HSE06 run on Ca2AuSn in P4/mmm finished: theoretical energy band gap = 0.00 eV
SOGGA11-X run on delafossite AgAlO2 in R-3m finished: theoretical energy band gap = 4.94 eV [experiment: optical gap = 3.6 eV (powder, diffuse reflectance)]